{"compound": "monoclinic Sc6Te2Se", "space_group": "C2/m", "system": "neutral vacancy on the Sc sublattice (next to 2 Se), 27-atom cell", "method": "r2SCAN+SOC", "density of states within about 0.4 eV of the Fermi energy [states/eV per atom]": 0.789}
{"compound": "tetragonal Cu4Zn3", "space_group": "I4/mmm", "system": "Zn-site Mg (next to 6 Cu and 8 Zn), 1 in 15", "method": "HSE06", "density of states within about 0.4 eV of the Fermi energy [states/eV per atom]": 0.211}
{"compound": "rhombohedral Ti2W5", "space_group": "R-3m", "system": "W-site Ta (next to 6 Ti and 8 W), 20% Ta", "method": "PBEsol+DMFT", "max. long-lived d moment (PM state) [Bohr magnetons]": 0.115, "highest instantaneous on-site magnetic moment of the d electrons [Bohr magnetons]": 1.595}
{"compound": "trigonal CdI2", "space_group": "P-3m1", "system": "two-dimensional crystal, 1 layer", "measured": "bulk CdI2 (phase not stated): band gap = 3.1 eV (bulk)", "method": "HISS+SOC", "computed Eg [eV]": 3.45}
{"compound": "TiSnPt2Se8", "system": "two-dimensional crystal", "method": "HSE03", "computed widest DOS gap near the Fermi level EF [eV]": 1.078, "computed ε(lowest unoccupied) − ε(highest occupied) [eV]": 1.078}
{"compound": "cubic Li3NbO4", "space_group": "I-43m", "system": "Li-site Cd, 1 in 12", "method": "r2SCAN+D3(BJ)", "net spin magnetization integrated over the cell [Bohr magnetons]": 1, "highest spin magnetic moment among all atomic sites [Bohr magnetons]": 0.341}
{"compound": "MgV5Ru6", "system": "(001) slab, about 13 Å thick ({110} on the underlying cubic axes), with Ni for the outermost Ru", "method": "HSE06", "remark": "doubtful", "WF [eV]": 3.93}
{"compound": "monoclinic ordered PdGeSe0.5S0.5", "space_group": "P21", "method": "PBEsol", "computed Eg [eV]": 0.00}
{"compound": "trigonal ordered Hf0.8Zr0.2Se1.6Te0.4", "space_group": "P3m1", "system": "neutral vacancy on the Hf sublattice (site 2 of 4), 45-atom cell", "method": "v2-sregTM", "density of states within about 0.4 eV of the Fermi energy [states/eV per atom]": 0.160}
{"compound": "MgIr8", "system": "(110) slab, about 12 Å thick ({100} on the underlying cubic axes)", "method": "PBEsol", "a [Å]": 3.847, "b [Å]": 11.53, "avg. NN distance rNN [Å]": 2.646, "thickness d from the bottommost to the topmost atom [Å]": 9.424}
{"compound": "hexagonal WMo2CrN4(11-20) slab", "space_group": "P-6m2", "system": "7.0 Å film", "method": "BEEF-vdW", "density of states within about 0.2 eV of the Fermi energy [states/eV per atom]": 0.541}
{"compound": "tetragonal Zr2Co2Au(100) slab", "space_group": "P4/mbm", "system": "3.4 Å film", "method": "r2SCAN", "avg. NN distance rNN [Å]": 2.599, "extent of the slab's atomic coordinates along the surface normal [Å]": 2.030, "shortest interatomic distance [Å]": 2.547}
{"compound": "monoclinic ordered NaGaS0.5Se1.5", "space_group": "C2", "system": "neutral vacancy on the Na sublattice, 48-atom cell, from the pure elements", "method": "PBEsol+D3", "remark": "doubtful: it includes the strain energy of another functional's geometry", "E_f [eV]": 3.32}
{"compound": "double perovskite Sr2AlTaO6", "space_group": "Fm-3m", "system": "Cd substituting for Ta, 1 in 4", "method": "MACE-MPA-0 (machine-learned potential)", "remark": "doubtful", "energy of substitution [eV]": 12.22}
{"compound": "tetragonal Zr4PdAg", "space_group": "P4/mmm", "system": "neutral vacancy on the Zr sublattice (12-fold site), 24-atom cell, from the pure elements", "method": "MS-B86bl", "remark": "doubtful: it includes the strain energy of another functional's geometry", "E_f [eV]": 3.07}
{"compound": "LaCoPdP2", "system": "(110) slab, about 8 Å thick ({100} on the underlying tetragonal axes), with Ni for the outermost Co", "method": "HSE06", "computed Eg [eV]": 0.00}
{"compound": "tetragonal AuAl(110) slab", "space_group": "P4/nmm", "system": "10.0 Å film", "measured": "bulk AuAl (phase not stated): band gap = 0 eV (metallic, no gap)", "method": "rMS-RPBEl", "computed Eg [eV]": 0.00}
{"compound": "orthorhombic Co6Mg3Al2Si", "space_group": "Immm", "method": "PBEsol", "density of states within about 0.4 eV of the Fermi energy [states/eV per atom]": 0.678, "arithmetic mean of the Voigt and Reuss shear moduli [GPa]": 105.0, "Hill-averaged Young's modulus [GPa]": 258.1, "highest Γ-point phonon frequency of the simulation cell [cm^-1]": 398.4, "excess enthalpy over a mechanical mixture of Fm-3m Co2MgSi and Fm-3m Co2MgAl [meV/atom]": -20.00, "Poisson's ratio (Voigt–Reuss–Hill average)": 0.228}
{"compound": "hexagonal Co3PtNi3(0001) slab", "space_group": "P63/m", "system": "10.2 Å film", "method": "HSE06", "density of states within about 0.2 eV of the Fermi energy [states/eV per atom]": 0.246, "near-EF spin polarization [%]": -7.99, "highest spin magnetic moment among all atomic sites [Bohr magnetons]": 2.313}
{"compound": "cubic Al(001) slab", "space_group": "P4132", "system": "6.9 Å film", "measured": "Al (Fm-3m): mean surface energy = 1.14 J/m² (in ultra high vacuum or helium)", "method": "HSE06", "remark": "doubtful: it includes the strain energy of another functional's geometry", "surface formation energy [J/m2]": 0.91}
{"compound": "SrNi2In2", "system": "(001) film, about 10 Å thick (on the ordered crystal's own axes), with Tl for the outermost In", "method": "PBEsol", "WF [eV]": 4.03}
{"compound": "monoclinic TiMo2Al8", "space_group": "Cm", "system": "Ti-site Mg, 1 in 5", "method": "TM", "remark": "doubtful: it includes the strain energy of another functional's geometry", "energy of substitution [eV]": 1.55}
{"compound": "tetragonal ordered GaAs0.4Sb0.6(100) slab", "space_group": "I-4m2", "system": "4.2 Å film", "method": "HSEsol", "computed Eg [eV]": 1.37}
{"compound": "Sr2AuCu", "space_group": "P21/m", "system": "(010) surface, 6.7 Å film", "method": "r2SCAN", "avg. NN distance rNN [Å]": 2.898, "extent of the slab's atomic coordinates along the surface normal [Å]": 4.588, "shortest interatomic distance [Å]": 2.589}
{"compound": "cubic ordered KI0.75Cl0.25", "space_group": "Pm-3m", "method": "r2SCAN", "V/N [Å³/atom]": 41.8}
{"compound": "triclinic ZrBr2I2", "space_group": "P-1", "system": "Zr-site Ta, 1 in 6", "method": "DD-r2SCANH", "computed ε(lowest unoccupied) − ε(highest occupied) [eV]": 2.477, "net spin magnetization integrated over the cell [Bohr magnetons]": 1, "highest spin magnetic moment among all atomic sites [Bohr magnetons]": 0.744}
{"compound": "triclinic Pd8InAl2", "space_group": "P-1", "system": "neutral vacancy on the Pd sublattice (next to 1 Al, 2 In and 9 Pd), 33-atom cell, from the pure elements", "method": "r2SCAN", "E_f [eV]": 1.44}
{"compound": "TiPo", "space_group": "P63/mmc", "system": "(11-20) surface, 5.6 Å film", "method": "r2SCAN", "WF [eV]": 3.90}
{"compound": "Li2UN2", "space_group": "P-3m1", "method": "HSE06", "remark": "doubtful", "computed Eg [eV]": 1.28}
{"compound": "hexagonal La5Sn3I", "space_group": "P63/mcm", "measured": "a = 9.673, c = 6.987 Å", "method": "r2SCAN", "a [Å]": 9.795, "c lattice constant [Å]": 7.154}
{"compound": "rhombohedral Cd3Zn4Se7", "space_group": "R3", "system": "neutral vacancy on the Cd sublattice, 42-atom cell, from the pure elements", "method": "PBEsol", "remark": "doubtful", "E_f [eV]": 3.02}
{"compound": "MnNi2Al3", "space_group": "P4/mmm", "system": "(110) surface, 5.9 Å film", "method": "HSE06", "computed Eg [eV]": 0.00}